DFT results

With DFT-r2SCAN, we obtain for Ca6LiN3Na2Se3 (space group No. 12) (ε_biax = -1.5% in the (100) plane) a calculated lowest direct band-gap energy E_dir of 0.971 eV.

Calculations on RaBi2O6 (space group P-31m) with DFT-HSE06 yield a ρ of 7.595 g/cc, a nearest-neighbor distance averaged over all atoms of 2.181 Å, a unit-cell edge length a of 5.600 Å, a c-axis lattice parameter of 5.957 Å and a mean Bi-site bond distance (CN = 6) of 2.102 Å.

With DFT-r2SCAN, we obtain for MgGaAlS3Se (space group Cc) a calculated E_g of 1.82 eV.

Calculations on Sr2Mo2NO5 (space group P4/mmm) with MACE-MPA-0 (machine-learned potential) (remark: without LO-TO splitting) yield a maximum zone-center phonon frequency (no LO-TO splitting) of 506 cm^-1.

With WC, we obtain for AsH4Rb (space group No. 5) (remark: doubtful: it includes the strain energy of another functional's geometry) a ΔH_f of 0.04 eV atom⁻¹.

With DFT-HSE06, we obtain for Nb7Ru (space group No. 229) a min. optical phonon freq. at Γ (imag. as negative) of 98.95 cm^-1.

With DFT (LDA), we obtain for NaSb2Te4 (space group No. 156) a density of electronic states g(E) within roughly 0.2 eV on either side of the Fermi level of 0.433 states/eV per atom.

Calculations on Ga2STi6 (space group No. 225) with DFT-PBEsol yield a speed of sound (longitudinal, polycrystalline) of 6.023 km s⁻¹, a transverse acoustic velocity v_T in polycrystalline form of 3.030 km s⁻¹ and a Debye temperature derived from elastic moduli of 399.1 K.

Calculations on Al4Co3Pt (space group No. 123) (under uniaxial strain of +0.75% in the [110] direction) with DFT-PBEsol yield a volume of 12.1 Å³/atom.

Experiment gives AgAlO2 (Pna21) a band gap of 2.8 eV (powder). With DFT-HSE06, we obtain for silver aluminum oxide (space group No. 33) a calculated E_g of 2.40 eV.

With rVV10, we obtain for C4O6 (space group No. 14) an effective mass of electrons of 0.74 m₀.

With r2SCAN+D3(BJ), we obtain for BiGeTe3 (space group No. 162) a unit-cell edge length a of 7.356 Å, a c-axis lattice parameter of 7.274 Å, a ρ of 6.474 g/cc and a nearest-neighbor distance averaged over all atoms of 2.670 Å.

Calculations on CNNbTa (space group No. 5) with SevenNet-l3i5 (machine-learned potential) yield a transverse acoustic velocity v_T in polycrystalline form of 3.120 km s⁻¹ and a Debye temperature derived from elastic moduli of 465.7 K.

With DFT-r2SCAN, we obtain for Al2Co4MoTa (space group No. 123) (ε_biax = -1.5% in the (001) plane) a magnetic moment per atom of 0.62 μ_B/atom.

With mBEEF, we obtain for PSSb2Sc4 (space group No. 123) (in the Sc4Sb2PSe lattice) a density of electronic states g(E) within roughly 0.2 eV on either side of the Fermi level of 0.285 states/eV per atom.

Calculations on Au5NiBi (space group P4/mmm) with HISS yield a density of electronic states g(E) within roughly 0.2 eV on either side of the Fermi level of 0.345 states/eV per atom, an elastic tensor component C11 of 139.9 GPa, an elastic tensor component C12 of 107.1 GPa, an elastic tensor component C13 of 93.34 GPa, an elastic tensor component C33 of 150.7 GPa and an elastic tensor component C44 of 33.81 GPa.

Calculations on MgZn3Po4 (space group P-43m) with DFT-HSE06 yield a calculated E_g of 0.71 eV.

With r2SCAN0, we obtain for calcium metatantalate (space group No. 123) a calculated lowest direct band-gap energy E_dir of 5.338 eV.

Calculations on CaMnF6 (space group Fm-3m) with PBEsol+U yield a magnetic moment per atom of 0.38 μ_B/atom.

With BEEF-vdW, we obtain for B4TaV3 (space group No. 6) (remark: doubtful: it includes the strain energy of another functional's geometry) a total-energy difference E − E(ordered Cm) of -4.953 meV per atom.

Measurements on unstrained GaAs (F-43m) find a band gap of 1.42 eV (300 K). Calculations on gallium(III) arsenide (space group No. 194) (in the AlAs lattice) with DFT-HSE06 yield a calculated E_g of 0.00 eV.

Calculations on ClF6K (space group No. 166) (+1.6% biaxial strain in (11-20), no Poisson relaxation) with DFT-r2SCAN (remark: doubtful) yield an effective mass of electrons of 1.85 m₀.

With DFT-PBEsol, we obtain for Al3Ni2Ru4SiTi2 (space group No. 107) a density of electronic states g(E) within roughly 0.4 eV on either side of the Fermi level of 0.378 states/eV per atom.

With rev-vdW-DF2, we obtain for STe5Ti3 (space group No. 156) a ρ of 5.922 g/cc, a nearest-neighbor distance averaged over all atoms of 2.691 Å, a unit-cell edge length a of 3.682 Å, a c-axis lattice parameter of 19.43 Å and a mean first-shell distance ⟨R⟩ for the Ti site of 2.692 Å.